Calculated properties

Crystal	Symmetry	System	Functional	Remark	Result	experiment
CuAu-type GaInAs2	-	-	PBE	-	cell parameter a 4.215 Å; lattice parameter c 5.997 Å; volumetric mass density 5.212 g/cm^3; average nearest-neighbour interatomic distance 2.555 Å	-
Cd4S3Se	P3m1, no. 156	(0001) plane strained biaxially by -1%	PBE	without LO-TO splitting	highest phonon wavenumber at q = 0 (without LO–TO splitting) 282 1/cm	-
Mo2Nb2Hf2C5	Cm, no. 8	-	PBEsol	-	mean density of states in a window of roughly ±0.4 eV centred on EF 0.350 states/eV per atom	-
YCI	-	sheet, -1.2% biaxial strain in its plane	LDA	-	work function Φ 4.6 eV	-
Mo3ZrSi4	Pmm2, no. 25	-	PBEsol	-	enthalpy of formation -0.3 eV/atom	-
Sb2Se3	-	sheet	PBEsol	-	EA 4.5 eV	-
Mn2SSe	C2/m, no. 12	-0.8% [001] uniaxial strain	PBEsol	doubtful: the gap is so narrow that the bands may be inverted	electron effective mass m* 0.77 m0	-
Cs2LiGaH4F2	C2/m	-1% uniaxial strain along [001]	PBEsol	-	electron effective mass m* 0.59 m0	-
CsCl-type AlRu	-	pressure: 2 GPa	LDA	-	V/N 13 Å³/atom	AlRu (Pm-3m) at ambient pressure: volume = 13.39 Å³/atom (diffraction)
Cs2O	R-3m	-2% biaxial strain in the (0001) plane	PBE	without LO-TO splitting	highest phonon wavenumber at q = 0 (without LO–TO splitting) 287 1/cm	-
Ge3Si3N8	Pm	+0.75% uniaxial strain along [100]	PBEsol	-	cell parameter a 7.881 Å; b 2.993 Å; lattice parameter c 7.843 Å; volumetric mass density 4.299 g/cm^3; average nearest-neighbour interatomic distance 1.771 Å; distance from nitrogen to the closest atom in its first coordination shell 1.737 Å	-
MoHfCN	P3m1, no. 156	-	PBE	-	enthalpy of formation -0.6 eV/atom	-
Sn3SiO8	P2	on the lattice of Sn3GeO8	PBEsol	-	calculated bandgap energy 1.1 eV	-
SnSiO4	P-3m1, no. 164	-	PBE	-	elastic modulus C33 215.4 GPa; elastic modulus C44 13.52 GPa; Poisson's ratio (Hill) 0.386; longitudinal wave velocity of the polycrystalline aggregate 7.050 km s⁻¹; transverse acoustic velocity vT in polycrystalline form 3.039 km s⁻¹; θD from elastic constants 363.1 K	-
AlGa2N3	P3m1, no. 156	P3m1 ordering, 17% unlike pairs	PBEsol	-	V/N 11 Å³/atom	-
HfTa3C4	C2/m	-	PET-OMat-S (machine-learned potential)	without LO-TO splitting	highest phonon wavenumber at q = 0 (without LO–TO splitting) 678 1/cm	-
SbAlPAs	Pmm2, no. 25	-	PBE	-	V/N 27 Å³/atom	-
TeCrO6	Amm2, no. 38	-	rev-vdW-DF2	-	enthalpy of formation -1.2 eV/atom	-
AlFeLa2O6	P4/mmm, no. 123	pressure: 10 GPa	BLYP	doubtful	max. atomic spin moment ms 1.833 μB	-
FeCrCl4	Cm, no. 8	(001) plane strained biaxially by +2.4%	rev-vdW-DF2	-	mean density of states in a window of roughly ±0.2 eV centred on EF 0.683 states/eV per atom; spin polarization ratio near the Fermi energy -49.90 %; max. atomic spin moment ms 3.610 μB; energy relative to the unstrained structure 5.609 meV/atom; avg. in-plane stress (+ = tension) 1.803 GPa	-
CdSn3O4	C2/m, no. 12	(001) plane strained biaxially by +3.6%	rev-vdW-DF2	-	V/N 17 Å³/atom	-
BiSbTe3	-	freestanding sheet	PBE	-	IP 5.2 eV	-
PbAl2SrO6	I-42m, no. 121	-	r²SCAN	doubtful: the gap is so narrow that the bands may be inverted	electron effective mass m* 0.28 m0	-
GaTlTe2	-	freestanding sheet, uniaxially strained in-plane by +1.5%, normal to a shortest lattice vector, remaining dimensions unchanged	PBE	doubtful	IP 4.7 eV	-